Sc3Ir2In3 (P-62m), (10-10) surface, 6.4 Å film by r2SCAN+D3(BJ)-ATM+SOC (remark: doubtful: it includes the strain energy of another functional's geometry) -> surface energy 1.84 J/m2
tetragonal Nb-Ir compound Nb₈Ir (I4/mmm), (110) slab, 20.5-Å-thick slab by HSE06 (remark: doubtful: it includes the strain energy of another functional's geometry) -> surface energy 2.63 J/m2
tetragonal platinum sulfide PtS (P4₂/m), Sn-on-S substitution, site fraction 1/16 by r2SCAN -> calculated widest gap near the Fermi level 0.276 eV, calculated gap between filled and empty levels 0.276 eV [experiment: undoped PtS (P42/mmc): optical gap = 1.4 eV (at an unstated temperature, by diffuse reflectance)]
CoPtCu4 (P-3m1), (10-10) surface, 6.7 Å film by HSE12s -> calculated band gap 0.00 eV
NbNiSi2 (P4/nmm), (100) surface, 5.3 Å film by HSE06 (remark: doubtful: it includes the strain energy of another functional's geometry) -> surface energy 2.60 J/m2
cubic francium chromium nitride FrCrN₂ (Fd3̄m), neutral Cr interstitial, 32 atoms per supercell by OFR2 -> density of states within about 0.4 eV of the Fermi level 0.433 states/eV per atom, spin polarisation near the Fermi level -1.87 %, net spin moment of the cell 2.925 μB, largest spin moment on one atom 3.109 μB
orthorhombic Ir-Ni compound Ir₃Ni (Pmmm), (110) slab, 6.5-Å-thick slab by PBEsol -> surface energy 2.59 J/m2
monoclinic Ni-Sn compound Ni₇Sn₈ (P2/m), neutral Ni-on-Sn antisite (next to 7 Ni), 30 atoms per supercell by r2SCAN -> mean outward shift of the defect site's first shell of neighbours -0.021 Å, largest shift of a host atom 0.186 Å
tetragonal yttrium zirconium nitride YZrN₂ (P4/mmm), (110) slab, 4.7-Å-thick slab by WC -> density of states within about 0.2 eV of the Fermi level 0.408 states/eV per atom
orthorhombic ordered ZnSe₀.₄Te₀.₆ (Imm2) by r2SCAN -> hole mass (harmonic mean over directions) 0.384 m_e
tetragonal Sc-Fe-Zn compound Sc₅FeZn₄ (P4/mmm), Al-on-Zn substitution (next to 8 Sc and 6 Zn), site fraction 1/16 by r2SCAN+rVV10 -> density of states within about 0.4 eV of the Fermi level 0.673 states/eV per atom
orthorhombic titanium iridium phosphide TiIrP (Pnma), neutral P-on-Ti antisite, 24-atom cell, μi = μi(pure element) by N12 (remark: doubtful: it includes the strain energy of another functional's geometry) -> formation energy 3.88 eV